{"compound": "intermetallic Ru₃Co₃Ni", "space_group": "I4mm", "system": "-3% biaxial strain in the (001) plane", "method": "r2SCAN meta-GGA", "magnetic moment [μB per atom]": 1.11}
{"compound": "K3CrO8", "space_group": "I-42m", "method": "r2SCAN meta-GGA", "magnetic moment [μB per atom]": 0.08}
{"compound": "intermetallic NdCo₂Cd", "space_group": "Pmma", "method": "DFT (PBEsol)", "remark": "4f moments left out", "magnetic moment [μB per atom]": 0.58}
{"compound": "manganese diboride", "space_group": "P6/mmm", "expt.": "saturation moment per atom = 0.0633 μB (AlB2 type)", "method": "DFT-LDA", "magnetic moment [μB per atom]": 0.00}
{"compound": "intermetallic Fe₂Pd₃Ni", "space_group": "C2/m", "method": "r²SCAN-L", "magnetic moment [μB per atom]": 1.30}
{"compound": "MgTi3Co4", "space_group": "R-3m", "method": "rVV10+SOC", "magnetic moment [μB per atom]": 0.26}
{"compound": "sodium chromium chloride Na₃CrCl₆", "space_group": "P-31c", "method": "PBE0", "magnetic moment [μB per atom]": 0.30}
{"compound": "intermetallic Ta₂MnPd₉", "space_group": "I4/mmm", "system": "+1.2% uniaxial strain along [100]", "method": "HSE06 hybrid DFT", "remark": "not the ground state", "magnetic moment [μB per atom]": 0.43}
{"compound": "zirconium iron boride ZrFe₅B₂", "space_group": "Immm", "system": "spins ferromagnetic", "method": "HISS", "magnetic moment [μB per atom]": 1.52}
{"compound": "chromium(II) oxide", "space_group": "P4₂/mmc", "system": "-2.4% biaxial strain in the (001) plane", "method": "HSE06 hybrid DFT", "magnetic moment [μB per atom]": 0.00}
{"compound": "Rh7Ni5", "space_group": "Pmm2", "method": "HSE06 hybrid DFT", "magnetic moment [μB per atom]": 0.74}
{"compound": "TiCo7", "space_group": "P-6m2", "system": "+1.5% biaxial strain in the (0001) plane", "method": "WC", "remark": "doubtful", "magnetic moment [μB per atom]": 1.06}
{"compound": "cubic perovskite TlNiF₃", "expt.": "TlNiF3 (6H, P63/mmc): saturation moment per atom = 0.084 μB (77 K)", "method": "HSE06 hybrid DFT", "magnetic moment [μB per atom]": 0.00}
{"compound": "intermetallic Au₃Ni₅", "space_group": "I-4m2", "system": "spins ferromagnetic", "method": "r2SCAN meta-GGA", "magnetic moment [μB per atom]": 0.39}
{"compound": "manganese palladium phosphide MnPdP", "space_group": "Pmmn", "system": "spins up-up-down-down", "method": "DFT (PBEsol)", "magnetic moment [μB per atom]": 0.00}
{"compound": "intermetallic MnPd₇", "space_group": "I4/mmm", "method": "DFT (PBEsol)", "magnetic moment [μB per atom]": 0.00}
{"compound": "chromium cobalt palladium nitride CrCo₂PdN", "space_group": "P4/mmm", "method": "r2SCAN meta-GGA", "magnetic moment [μB per atom]": 1.27}
{"compound": "RbLi2CrO4", "space_group": "I-42m", "system": "spins alternating (101) planes", "method": "LDA+U", "magnetic moment [μB per atom]": 0.00}
{"compound": "intermetallic Ca₂Co₃Zn", "space_group": "R-3m", "system": "on the lattice of Ca2Rh3Zn", "method": "DFT (PBEsol)", "magnetic moment [μB per atom]": 0.55}
{"compound": "manganese nickel molybdenum oxide Mn₂NiMoO₆", "space_group": "R3", "system": "at 8 GPa", "method": "r2SCAN meta-GGA", "remark": "doubtful", "magnetic moment [μB per atom]": 0.80}
{"compound": "USbBi", "space_group": "P4/nmm", "method": "SCAN+rVV10", "magnetic moment [μB per atom]": 0.00}
{"compound": "intermetallic Co₂Cu₃Pt₃", "space_group": "Pm", "method": "DFT (PBEsol)", "magnetic moment [μB per atom]": 0.52}
{"compound": "Heusler MnFe₂Si", "system": "+2% biaxial strain in the (001) plane", "expt.": "unstrained MnFe2Si (L2_1, Fm-3m): saturation moment per atom = 0.44 μB", "method": "r2SCAN meta-GGA", "magnetic moment [μB per atom]": 1.66}
{"compound": "L10 CoPt", "expt.": "net moment = 1.2 μB/atom", "method": "HSE06 hybrid DFT", "magnetic moment [μB per atom]": 1.23}